Simulation summary

InGa3Se4 in P3m1 by PBE+D3(BJ) => a 3.832 angstrom, lattice constant c 16.18 angstrom
Ge2Sb4Se3Te5 in Cm by rev-vdW-DF2 => a 27.07 angstrom, lattice parameter b 4.193 angstrom, lattice constant c 7.229 angstrom, D_calc 6.123 g/cm³, nearest-neighbor distance averaged over all atoms 2.888 angstrom, conventional unit-cell parameter β 94.72 deg
monoclinic MgCd4STe4 in Cm, #8 by r2SCAN => a 15.01 angstrom, lattice parameter b 4.533 angstrom, lattice constant c 11.09 angstrom
diamond cubic Si in Fd-3m, #227, substitutional Sb dopant, 1.85% Sb-doped by r2SCAN => a 5.457 angstrom, average of the 4 shortest interatomic distances from the doping site 2.559 angstrom, ΔV_atom/V_atom 0.946 %
monoclinic Sn2Si3C2Ge3 in Cm, #8 by PBE => a 19.65 angstrom, lattice parameter b 3.733 angstrom, lattice constant c 5.432 angstrom, D_calc 4.882 g/cm³, nearest-neighbor distance averaged over all atoms 2.137 angstrom, conventional unit-cell parameter β 105.8 deg
rhombohedral tin phosphide (Sn4P3) in R-3m, #166 by PBE => a 4.010 angstrom, lattice constant c 36.03 angstrom, D_calc 5.637 g/cm³, nearest-neighbor distance averaged over all atoms 2.733 angstrom, shortest nearest-neighbor distance 2.686 angstrom [experiment: a = 3.971, c = 35.397 Å (single crystal, 295 K, single-crystal X-ray diffraction), density = 5.87 g/cm³ (As3Sn4 type, X-ray diffraction)]
SnGeSi4 in Cm, In substituting for Si (site 3 of 8), 1 in 24 by r2SCAN => a 11.23 angstrom, lattice parameter b 3.969 angstrom, lattice constant c 13.35 angstrom, average of the 4 shortest interatomic distances from the doping site 2.628 angstrom, ΔV_atom/V_atom 1.249 %
trigonal PbCdSSe in P3m1, #156 by r2SCAN => a 4.064 angstrom, lattice constant c 6.996 angstrom, D_calc 7.145 g/cm³, nearest-neighbor distance averaged over all atoms 2.855 angstrom, shortest nearest-neighbor distance 2.751 angstrom
orthorhombic tungsten molybdenum selenide (W3MoSe8) in Pmm2, #25, substitutional Cl on the Se site (site 2 of 4), site fraction 1/16 by PBE+D3(BJ) (remark: doubtful: the cell's symmetry or starting geometry may have kept it from a lower structure) => a 3.260 angstrom, lattice parameter b 12.73 angstrom, lattice constant c 5.647 angstrom, ΔV_atom/V_atom -1.222 %
monoclinic Ti2SiGe3 in P2/c, #13 by PBEsol => a 4.933 angstrom, lattice parameter b 8.446 angstrom, lattice constant c 4.994 angstrom, D_calc 6.269 g/cm³, nearest-neighbor distance averaged over all atoms 2.589 angstrom, conventional unit-cell parameter β 119.5 deg
orthorhombic SbSBr in Pnma, #62 by PBE+D3(BJ) => a 8.181 angstrom, lattice parameter b 3.930 angstrom, lattice constant c 9.725 angstrom [experiment: a = 8.26, b = 3.97, c = 9.79 Å (diffraction, on the paper's own axes)]
tetragonal Li5GaN2Te in P4/mmm, #123, substitutional Sb on the Te site, site fraction 1/4 by PBEsol => a 4.304 angstrom, lattice constant c 7.452 angstrom, average of the 12 shortest interatomic distances from the doping site 2.873 angstrom, ΔV_atom/V_atom -0.630 %
rhombohedral Zn2SSe in R3m, #160 by PBEsol => a 3.887 angstrom, lattice constant c 19.07 angstrom
corundum-type Ga2O3 by PBEsol => a 5.006 angstrom, lattice constant c 13.46 angstrom, D_calc 6.396 g/cm³, nearest-neighbor distance averaged over all atoms 1.933 angstrom, shortest nearest-neighbor distance 1.933 angstrom [experiment: a = 4.979, c = 13.429 Å (α (corundum type), 297 K, X-ray diffraction), density = 6.46 g/cm³ (α)]
trigonal GeBi2Sb2Te7 in P3m1, #156, substitutional P on the Te site (site 6 of 7), 4.76% P-doped by rev-vdW-DF2 => a 4.315 angstrom, lattice constant c 23.56 angstrom, average of the 6 shortest interatomic distances from the doping site 2.996 angstrom, ΔV_atom/V_atom -2.502 %
Ga2AlNP2, thin (010)-oriented layer, approximately 7 Å thick, indexed in the unit cell of the ordered structure by PBE => a 5.128 angstrom, lattice parameter b 12.13 angstrom, nearest-neighbor distance averaged over all atoms 2.048 angstrom, thickness t measured between outermost atomic centres 6.218 angstrom
TiNiSi4 in R-3m by PBEsol => a 3.646 angstrom, lattice constant c 22.67 angstrom, D_calc 4.177 g/cm³, nearest-neighbor distance averaged over all atoms 2.356 angstrom, shortest nearest-neighbor distance 2.287 angstrom
trigonal Al6As5Sb in P3m1, #156, substitutional Ge on the As site (site 2 of 5), 5% Ge-doped by PBE => a 4.101 angstrom, lattice constant c 20.26 angstrom, average of the 4 shortest interatomic distances from the doping site 2.451 angstrom, ΔV_atom/V_atom -0.034 %
K3NbO8 in I-42m, Na substituting for K (8-fold site), 1 in 12 by r2SCAN => a 6.786 angstrom, lattice constant c 7.676 angstrom, average of the 8 shortest interatomic distances from the doping site 2.685 angstrom, ΔV_atom/V_atom -1.743 %
monoclinic cesium sulfide (Cs2S3) in Cc, #9, substitutional Se on the S site (4-fold site), site fraction 1/18 by PBEsol => a 7.569 angstrom, lattice parameter b 10.99 angstrom, lattice constant c 7.971 angstrom, average of the 2 shortest interatomic distances from the doping site 2.237 angstrom, ΔV_atom/V_atom 0.130 %
rhombohedral bismuth ruthenium oxide (BiRuO3) in R3c, #161 by r2SCAN => a 5.748 angstrom, lattice constant c 12.73 angstrom, D_calc 9.796 g/cm³, nearest-neighbor distance averaged over all atoms 2.114 angstrom, mean separation ⟨d⟩ between bismuth and its 6 closest neighbors 2.390 angstrom
defect chalcopyrite ZnGa2S4 by r2SCAN => a 5.306 angstrom, lattice constant c 10.39 angstrom [experiment: a = 5.274, c = 10.44 Å (thiogallate)]
MoN2 in P63/mmc, V substituting for Mo, 1 in 8 by PBEsol => a 2.874 angstrom, lattice constant c 7.680 angstrom, average of the 6 shortest interatomic distances from the doping site 2.038 angstrom, ΔV_atom/V_atom -1.239 %
tetragonal Li-Al compound LiAl in I41/amd, #141, with -0.75% equibiaxial strain applied parallel to (001) by PBEsol => a 4.436 angstrom, lattice constant c 6.377 angstrom
trigonal In3GaSe3S in P3m1, #156, substitutional Cd on the In site (next to 1 In and 3 S), 16.7% Cd-doped by PBE+D3(BJ) => a 3.961 angstrom, lattice constant c 16.07 angstrom, average of the 4 shortest interatomic distances from the doping site 2.531 angstrom, ΔV_atom/V_atom 0.256 %
CaHgOS in P63mc, under +1.6% of biaxial strain in the (0001) plane (on the ordered crystal's own axes) by PBEsol => a 3.895 angstrom, lattice constant c 12.00 angstrom
monoclinic SnSi3O8 in C2, #5 by PBEsol => a 7.216 angstrom, lattice parameter b 7.178 angstrom, lattice constant c 7.232 angstrom, D_calc 2.934 g/cm³, nearest-neighbor distance averaged over all atoms 1.652 angstrom, mean separation ⟨d⟩ between tin and its 4 closest neighbors 1.944 angstrom
monoclinic Al6PAs5 in Pm, #6, substitutional Zn on the Al site (site 5 of 6), site fraction 1/12 by r2SCAN => a 6.886 angstrom, lattice parameter b 3.992 angstrom, lattice constant c 9.788 angstrom, average of the 4 shortest interatomic distances from the doping site 2.431 angstrom, ΔV_atom/V_atom -0.130 %
orthorhombic Cu-Ni-Sn compound CuNi3Sn2 in Immm, #71 by PBE => a 3.609 angstrom, lattice parameter b 3.879 angstrom, lattice constant c 12.77 angstrom, D_calc 8.867 g/cm³, nearest-neighbor distance averaged over all atoms 2.537 angstrom, shortest nearest-neighbor distance 2.469 angstrom
trigonal In6NP2As3 in P3m1, #156 by r2SCAN => a 4.145 angstrom, lattice constant c 20.39 angstrom
rhombohedral scandium zinc aluminum oxide (ScZnAlO4) in R3m, #160, substitutional Cu on the Zn site, ε_biaxial = -3%, strain plane (0001) in the ordered-cell basis, doping level 1/4 by PBEsol => a 3.118 angstrom, lattice constant c 25.91 angstrom, average of the 4 shortest interatomic distances from the doping site 1.951 angstrom, ΔV_atom/V_atom 0.189 %
β-AgI in P63mc by PBEsol => a 4.559 angstrom, lattice constant c 7.449 angstrom [experiment: a = 4.58, c = 7.494 Å (wurtzite, 298 K)]